TiAg3 (space group Fm-3m) by DFT (LDA) => energy of formation 0.05 eV per atom
MgZnMo2N4 (space group P-3m1) by DFT-HSE06 => computed band gap 1.39 eV
SiTe (space group Cm) by MN15 => computed smallest direct gap 2.162 eV
Mg2Ge3 (space group C2/m) by rSCAN (remark: doubtful) => density of states within about 0.2 eV of the Fermi level 0.315 states/eV per atom
Ni3Au4 (space group I4/mmm) by DFT-PBEsol => lattice constant a 2.846 Å, density 16.15 g/cm³, mean distance to the nearest neighbour 2.557 Å, shortest distance from Au to its first shell of neighbours 2.625 Å
TaAlN (space group P4/nmm) by DFT-PBEsol => elastic constant C33 130.2 GPa, elastic constant C44 24.46 GPa, Poisson's ratio (Hill average) 0.310
LuFe2CoC (space group P4/mmm), on the lattice of ScFe2CoC by DFT-PBEsol => bulk modulus 259 GPa
Na3LaCl6 (space group R3) by HLE17 (remark: doubtful) => computed band gap 2.74 eV
Cd5Hg2Te7 (space group R3m), -1.5% biaxial strain in the (0001) plane by PET-MAD-S 1.6 (machine-learned potential) => volume 34.7 Å³ per atom
ZrNbSi2 (space group P-6m2), at 5 GPa by DFT-HSE06 => density of states within about 0.2 eV of the Fermi level 0.355 states/eV per atom, mean Fermi velocity 7.154 10⁵ m/s
ordered Sn0.75Si0.25O2 (space group I-42m), on the lattice of Zr3SiO8 by vdW-DF2 (remark: doubtful) => hole mass (harmonic mean over directions) 3.124 m_e
Cd3Zn8 (space group C2/m), on the lattice of Au3Zn8 by DFT-PBEsol => mean distance to the nearest neighbour 2.706 Å, mean distance from the Cd site to its 12 nearest neighbours 2.749 Å
Ti4MoGeSi2 (space group Imm2), +1.2% biaxial strain in the (001) plane by DFT-r2SCAN => density of states within about 0.2 eV of the Fermi level 0.577 states/eV per atom, energy relative to the unstrained cell 2.365 meV/atom, mean in-plane stress, positive in tension 2.054 GPa
Zr2CrMnCo2 (space group Cmcm) by WC (remark: doubtful: it includes the strain energy of another functional's geometry) => energy of formation -0.25 eV per atom
B20-type manganese monogermanide, spins parallel by DFT-PBEsol => lattice constant a 4.682 Å, density 8.253 g/cm³, mean distance to the nearest neighbour 2.386 Å [experiment: MnGe (cubic B20 (FeSi type), P213): a = 4.797 Å (single crystal X-ray diffraction)]
HfSn4S4Se6 (space group P3m1), +2% biaxial strain in the (0001) plane by SevenNet-0+D3(BJ) (machine-learned potential) => energy relative to the unstrained cell 5.917 meV/atom, mean in-plane stress, positive in tension 2.091 GPa
K2NiPbO4 (space group P2/m), no spin by r²SCAN+rVV10 => volume 13.9 Å³ per atom
Pb2ZnGe2O7 (space group P-42_1m), at 9 GPa by DFT-r2SCAN => lattice constant a 7.956 Å, lattice constant c 5.231 Å, density 7.392 g/cm³, mean distance to the nearest neighbour 1.839 Å, shortest distance from O to its first shell of neighbours 1.710 Å, longest distance from O to its first shell of neighbours 1.922 Å
MgMn2B2 (space group I4/mmm) by DFT-HSE06 (remark: doubtful: it relaxed to a cell whose proportions differ from the given one's by over 8%) => net moment 1.48 μB per atom
MgHg2Zn2Te5 (space group R3m), R3m order with 43% unlike pairs by DFT-r2SCAN => volume 32.3 Å³ per atom
Cs2H2SSe (space group P-1), at 1.5 GPa by revPBE0 => computed band gap 4.77 eV
Ba2MnNiAs2N (space group P1), spins parallel by DFT-PBEsol => lattice constant a 4.054 Å, lattice constant b 6.046 Å, lattice constant c 6.682 Å, density 6.442 g/cm³, mean distance to the nearest neighbour 2.240 Å
C2H10N2S5 (space group P2_12_12) by HSE06+D3(BJ) (remark: doubtful: it includes the strain energy of another functional's geometry) => energy of formation -0.22 eV per atom
Ni2CuIn2 (space group P-3m1), -3% biaxial strain in the (0001) plane by optB88-vdW => density of states within about 0.2 eV of the Fermi level 0.562 states/eV per atom
Cu3NbSeTe3 (space group R3m) by DFT-PBEsol => volume 24.4 Å³ per atom
Y3ScGa4 (space group Im-3m) by r²SCAN-L => density of states within about 0.2 eV of the Fermi level 0.437 states/eV per atom
RuO4 (space group C2/c), at 3 GPa by rev-vdW-DF2 => computed band gap 2.14 eV
CsCa2BiO5 (space group Immm) by DFT-PBEsol (remark: doubtful: two programs disagree under PBEsol) => computed band gap 1.16 eV
BiFe2F9 (space group P321), on the lattice of BiCo2F9 by DFT-r2SCAN => mean distance to the nearest neighbour 1.959 Å, mean distance from the Fe site to its 6 nearest neighbours 1.933 Å
ordered Hg0.6Zn0.4S (space group I-4m2), +1% uniaxial strain along [001] by DFT-r2SCAN => volume 23.3 Å³ per atom
Fe2CoNi8 (space group C2/m) by BEEF-vdW => density of states within about 0.4 eV of the Fermi level 1.011 states/eV per atom, spin polarisation near the Fermi level -58.13 %, largest spin moment on one atom 2.711 μB
C3H6N8O (space group P21/c), at 4 GPa by r²SCAN+D3(BJ) => computed smallest direct gap 3.131 eV